DFT results

r2SCAN+D4 run on tetragonal magnesium zinc oxide (MgZn3O4) (space group I4/mmm, no. 139), (100) face, 6.4 Å thin film finished: calculated lowest direct bandgap = 2.325 eV [observed: MgZn3O4 (alloy, P63mc): band gap 3.83 eV (film, optical absorption)]
hybrid DFT (HSE06) run on orthorhombic CsNO3Os(010) (space group Pnma, no. 62), 7.3 Å thin film finished: calculated lowest direct bandgap = 4.601 eV
DFT (PBEsol) run on rhombohedral GeMgO6Y2(11-20) (space group R-3, no. 148), 8.1 Å thin film finished: calculated lowest direct bandgap = 3.340 eV
DFT (PBEsol) run on monoclinic Cl4IRb5(100) (space group C2/m, no. 12), 13.7 Å thin film finished: calculated lowest direct bandgap = 3.285 eV